Simulation summary

Formula & Space group & Case & Method & Remark & Result & lab value \\
\hline
AlNi4CuP & No. 123 & - & SevenNet-0 (machine-learned potential) & - & lowest zone-center optical phonon frequency (negative if imaginary) 99.39 cm⁻¹ & - \\
Zn3CdTe4 & No. 38 & - & DFT (PBEsol) & doubtful & average high-frequency dielectric constant 9.131; mean long-wavelength refractive index 3.022 & - \\
Al2Ga2Ca2Se7S & No. 6 & - & PET-OMat-S (machine-learned potential) & - & heat of formation -1.1 eV/atom & - \\
SnGaSr2 & No. 38 & - & DFT (PBEsol) & - & density of states N(E) averaged over approximately EF ± 0.2 eV 0.404 states/eV per atom; mean Fermi speed 3.451 10⁵ m/s; arithmetic mean of the Voigt and Reuss shear moduli 24.42 GPa; E_VRH 59.49 GPa; free-carrier plasma energy averaged over all directions 2.074 eV; orientation-averaged ρλ product 45.12 10⁻¹⁶ Ω m² & - \\
KAsO3 & No. 148 & - & HSE06 hybrid DFT & - & cell volume per atom 13 A^3/atom & KAsO3 (P21/c): volume = 17.39 Å³/atom (300 K, diffraction) \\
Ga5P4Sb & No. 8 & - & PBEsol0 & - & computed minimum direct energy gap 2.254 eV & - \\
ScAuGe & F-43m & +0.8% uniaxial strain along [111] & r²SCANh & - & computed E_gap 0.7 eV & - \\
ZnNb & No. 11 & - & r²SCAN+rVV10 & - & density of states N(E) averaged over approximately EF ± 0.2 eV 0.605 states/eV per atom & - \\
AlAu & No. 62 & - & r2SCAN meta-GGA & - & lowest zone-center optical phonon frequency (negative if imaginary) 44.38 cm⁻¹ & - \\
Sc2MoAl2Ga & C2/m & - & r2SCAN meta-GGA & - & minimum first-shell distance around Sc 3.062 Å; longest Sc bond length in the first coordination shell 3.390 Å & - \\
Pd3Te2 & No. 155 & - & HISS & - & density of states N(E) averaged over approximately EF ± 0.2 eV 0.270 states/eV per atom & - \\
In2ZrF6 & P-3m1 & - & r²SCAN+rVV10 & - & lowest zone-center optical phonon frequency (negative if imaginary) 43.10 cm⁻¹ & - \\
AgNb8 & No. 139 & ε_biax = -0.5% in the (001) plane & HSE06 hybrid DFT & - & computed E_gap 0.0 eV & - \\
Sc3SeS2 & No. 71 & - & AM05 & - & cell volume per atom 18 A^3/atom & - \\
Ca4AgAu3P4 & Imm2 & - & r2SCAN meta-GGA & - & density 6.540 g/cc; mean nearest-neighbour distance 2.690 Å; unit cell dimension a 4.279 Å; b 15.77 Å; lattice parameter c 7.399 Å; average distance d_avg from Au to the 3 nearest atoms 2.467 Å & - \\
GeO2 & No. 46 & [100] axis strained uniaxially by -2% & DFT (PBEsol) & - & εs 4 & unstrained GeO2 (P42/mnm): static permittivity = 14.5 (single crystal, in the basal plane, infrared reflectance) \\
MgCaGe3 & No. 31 & - & HSE06 hybrid DFT & - & computed E_gap 0.0 eV & - \\
BaSe2Te & Cc & - & HSE06 hybrid DFT & doubtful: it relaxed to a cell whose proportions differ from the given one's by over 8% & computed minimum direct energy gap 2.462 eV; orientationally averaged effective hole mass (harmonic average) 0.775 m0; arithmetic mean of the Voigt and Reuss shear moduli 7.98 GPa; E_VRH 20.84 GPa; VRH Poisson's ratio 0.306; aggregate compressional wave velocity VP 2.501 km/s & - \\
Pb2TiBaO6 & No. 99 & - & DFT (PBEsol) & without LO-TO splitting & highest phonon wavenumber at q = 0 (without LO–TO splitting) 778 cm⁻¹ & - \\
GaInNAs & No. 156 & - & BEEF-vdW & - & computed E_gap 0.0 eV & - \\
KLu2FeO6 & R-3 & - & HSE06 hybrid DFT & - & maximum site-projected spin moment 2.857 μ_B & - \\
CuAuSn2Sb2 & P-4m2 & - & DFT (PBEsol) & - & cell volume per atom 24 A^3/atom & - \\
Ba2CuNiO4 & C2/m & -2% biaxial strain in the (001) plane & HSE06 hybrid DFT & - & maximum site-projected spin moment 0.649 μ_B; total energy per atom referenced to zero strain 8.133 meV per atom; average in-plane normal stress (+ tensile, − compressive) -4.233 GPa & - \\
CoLaP & No. 109 & ε_biax = -0.8% in the (001) plane & r2SCAN meta-GGA & - & strain perpendicular to the (001) plane 0.737 % & - \\
InSbSSe2 & No. 156 & applied [11-20]–[1-100] shear of +1.5% & rVV10 & without LO-TO splitting & highest phonon wavenumber at q = 0 (without LO–TO splitting) 208 cm⁻¹ & - \\
AgCu2PS4 & Pmn21 & +0.8% uniaxial strain along [010] & r2SCAN meta-GGA & - & computed minimum direct energy gap 1.653 eV & - \\
NiYLiSi & No. 216 & - & DFT (PBEsol) & - & electron effective mass 0.73 m0 & - \\
CuAuCo & No. 156 & ε_biax = +3% in the (11-20) plane & HSE06 hybrid DFT & - & cell volume per atom 15 A^3/atom & - \\
ZnLi2GeS4 & No. 121 & - & DFT (PBEsol) & - & εs 8 & - \\
AlLuSi2 & No. 164 & - & DFT (PBEsol) & without LO-TO splitting & highest phonon wavenumber at q = 0 (without LO–TO splitting) 403 cm⁻¹ & - \\
Zn3HgS2Se2 & No. 156 & - & Stillinger-Weber (force field) & - & lowest zone-center optical phonon frequency (negative if imaginary) 44.27 cm⁻¹ & - \\
Sr2OTe & No. 129 & - & DFT (PBEsol) & - & heat of formation -2.3 eV/atom & - \\